- antifluorite dimagnesium silicide, at 3 GPa: HSE06 computed smallest direct gap 2.789 eV; vs observed: Mg2Si (Fm-3m) at ambient pressure: smallest direct gap = 2.17 eV
- 1T-titanium(IV) sulfide (#164), -1% uniaxial strain along [11-20]: HSE06+D3(BJ) (remark: doubtful) computed smallest direct gap 0.966 eV
- zinc blende boron nitride, +2.25% shear strain between [110] and [001]: non-SCC DFTB (tight binding) computed smallest direct gap 8.432 eV; vs observed: BN (hexagonal layered, P63/mmc): smallest direct gap = 6.36 eV (film, 300 K, photocurrent excitation spectroscopy)
- tetragonal Mg3GeSe4 (#121): DD-r2SCANH computed smallest direct gap 3.030 eV